## V4InC2Sb (P-6m2), Hg substituting for In, 1 in 4
PBEsol results
DOS within ~0.4 eV of E_F: 0.786 states/eV per atom

## InPdRhY (F-43m, cubic), (110) facet, 4.7 Å thick film
PBEsol results
workfunction: 3.6 eV

## TaCu2Zn3 (P4/mmm)
PBEsol results
remark: without LO-TO splitting
highest-frequency Γ mode without LO–TO splitting: 224 cm-1

## ScHf2Zr4 (R-3m), (11-20) surface, 4.8 Å film
HSE06 results
DOS within ~0.2 eV of E_F: 0.851 states/eV per atom

## In3Ti9O2 (P-3m1, trigonal), neutral In-on-Ti antisite defect (In_Ti) (13-fold site), 28-atom host supercell, chemical potentials taken from the elemental phases
PBEsol results
ΔE_f: 1.3 eV

## Zr8C5N3 (R-3m, rhombohedral), O replacing N (O_N), on 1 of 6 sublattice sites
r2SCAN results
substitution energy E_sub: -1.9 eV

## Sn2SrBa3O8 (Cm, monoclinic)
PBEsol results
calculated density: 6.458 g/cm^3
⟨d_NN⟩: 2.203 Å
cell parameter a: 13.01 Å
unit cell dimension b: 5.842 Å
lattice parameter c: 5.854 Å
β (conventional cell): 90.13 degrees

## Al2Ga3P3Sb2 (Cm, monoclinic), Ge replacing P (Ge_P) (site 2 of 2), on 1 of 9 sublattice sites
HSE06 results
remark: doubtful
substitution energy E_sub: 1.7 eV

## Ga6AsSb5 (C2, monoclinic), Si replacing Ga (Si_Ga) (next to 4 Sb), on 1 of 24 sublattice sites
r2SCAN results
remark: doubtful
substitution energy E_sub: 1.2 eV

## Hf2Pt2GaBi (I-42d)
PET-OMAD-S (machine-learned potential) results
C44: 65.81 GPa
maximum zone-centre phonon frequency ω_max of the modelled cell: 195.1 cm-1
Voigt-Reuss-Hill Poisson ratio ν_VRH: 0.315
speed of sound (longitudinal, polycrystalline): 3.984 km/s
transverse acoustic velocity v_T in polycrystalline form: 2.071 km/s
Debye temperature derived from elastic moduli: 251.4 K

## Al3Pd4Zr (R-3m, rhombohedral), (10-10) facet, 6.3 Å thick film
r2SCAN results
remark: doubtful: it includes the strain energy of another functional's geometry
E_surf: 1.7 J/m²

## cupric oxide (CuO) (Fm-3m, cubic)
vdW-DF-C09 results
DOS within ~0.4 eV of E_F: 0.716 states/eV per atom
G_Hill: 53.13 GPa
modulus of elasticity (Hill average): 146.6 GPa
C11: 281.3 GPa
C12: 164.1 GPa
C44: 49.77 GPa
measured: CuO (C2/c): shear modulus = 47 GPa (polycrystal, measured elastic data extrapolated to full density), Young's modulus = 125 GPa (polycrystal, measured elastic data extrapolated to full density)

## CdPbSe2 (P63mc, hexagonal), Sn replacing Pb (Sn_Pb), on 1 of 8 sublattice sites
HSE06@PBE results
computed maximum gap around the Fermi energy: 1.526 eV
computed energy gap between occupied and unoccupied states: 1.526 eV

## MnCoPt6 (P4/mmm), neutral Co-on-Pt antisite (next to 4 Co and 8 Pt), 32-atom cell
r2SCAN+rVV10 results
remark: not the ground state; doubtful
M_tot per cell: 34.42 μ_B

## Zn2PdTa (P4/mmm, tetragonal), (110) facet, 8.1 Å thick film
PBEsol results
E_surf: 1.9 J/m²

## Hf3S2Se2Te2 (C2, monoclinic)
GLLB-SC results
effective mass of electrons: 0.52 m_0